Computed values

Task: estimate the r2SCAN+rVV10 result for bcc niobium.
Answer: cell volume per atom 18.2 Å³/atom
In experiments on Nb (Im-3m), the volume is 18.56 Å³/atom (diffraction).

Q: What does SevenNet-l3i5 (machine-learned potential) give for hexagonal titanium orthosilicate [P6₃mc]?
A: The cell volume per atom is 21.0 Å³/atom.

Q: What does PBE give for trigonal AuSbAsBr [P3m1] (at 2 GPa)?
A: The cell volume per atom is 24.0 Å³/atom.

Task: estimate the r2SCAN result for orthorhombic ZnTe₂O₅ [Pbcn].
Answer: cell volume per atom 14.7 Å³/atom

Task: estimate the MACE-MPA-0+D3(BJ) (machine-learned potential) result for rhombohedral NaNbSe₃ [R3c].
Answer: cell volume per atom 24.0 Å³/atom

Task: estimate the r2SCAN+D3(BJ) result for monoclinic TiSnS₄ [Cm] (-3% biaxial strain in the (100) plane).
Answer: cell volume per atom 20.5 Å³/atom

Task: estimate the PET-OMat-S (machine-learned potential) result for Zr3VN [Cmcm].
Answer: cell volume per atom 17.1 Å³/atom

Q: What does LDA give for trigonal ordered MoS₀.₅Te₁.₅ [P3̄m1]?
A: The cell volume per atom is 21.8 Å³/atom.

Q: What does PBEsol give for zinc blende cadmium sulfide [F4̄3m]?
A: The cell volume per atom is 24.8 Å³/atom.
In the lab, it shows a volume of 24.81 Å³/atom (diffraction).

Q: What does PBEsol give for orthorhombic Mn₂CoNi [Pmmm] (at 4 GPa)?
A: The cell volume per atom is 10.4 Å³/atom.

Q: What does PET-OMat-S (machine-learned potential) give for LiNiO2 [Fddd]?
A: The cell volume per atom is 8.6 Å³/atom.

Q: What does PBEsol give for monoclinic HfZr₂TiSi₄ [Pm]?
A: The cell volume per atom is 16.5 Å³/atom.

Q: What does PET-OMAD-S (machine-learned potential) give for rhombohedral YSc₂In₂N₅ [R3̄m] (+1.6% biaxial strain in the (0001) plane)?
A: The cell volume per atom is 12.6 Å³/atom.

Task: estimate the r2SCAN result for orthorhombic ordered Cu₂Sb₀.₂₅As₀.₇₅ [Amm2] (+1% biaxial strain in the (010) plane).
Answer: cell volume per atom 14.7 Å³/atom

Task: estimate the PBEsol result for CdHgTe2 [P-4m2] (at 4 GPa).
Answer: cell volume per atom 31.8 Å³/atom

Q: What does PBE give for trigonal TaVCN [P3m1] (+4.5% biaxial strain in the (10-10) plane)?
A: The cell volume per atom is 10.9 Å³/atom.

Task: estimate the AM05 result for monoclinic SnSi₂O₆ [C2] (at 16 GPa).
Answer: cell volume per atom 10.2 Å³/atom

Task: estimate the PBE result for rhombohedral HfNbO₄ [R3̄m].
Answer: cell volume per atom 10.7 Å³/atom

Q: What does PBE give for CuAl3 [P4/mmm]?
A: The cell volume per atom is 15.1 Å³/atom.

Task: estimate the CHGNet 0.3.0+D3(BJ) (machine-learned potential) result for TiF2Cl2 [Cmmm] (+1% biaxial strain in the (010) plane).
Answer: cell volume per atom 23.5 Å³/atom

Q: What does PBEsol give for trigonal In₃Al₃P₅As [P3m1]?
A: The cell volume per atom is 23.2 Å³/atom.

Q: What does LDA give for CuAu-ordered Ga₀.₅Al₀.₅N [P4̄m2]?
A: The cell volume per atom is 10.7 Å³/atom.

Q: What does SevenNet-l3i5 (machine-learned potential) give for tetragonal CuCoNi [I4mm]?
A: The cell volume per atom is 11.1 Å³/atom.

Task: estimate the MACE-MPA-0 (machine-learned potential) result for ZB indium phosphide.
Answer: cell volume per atom 26.7 Å³/atom
Experiment gives it a volume of 25.03 Å³/atom (diffraction).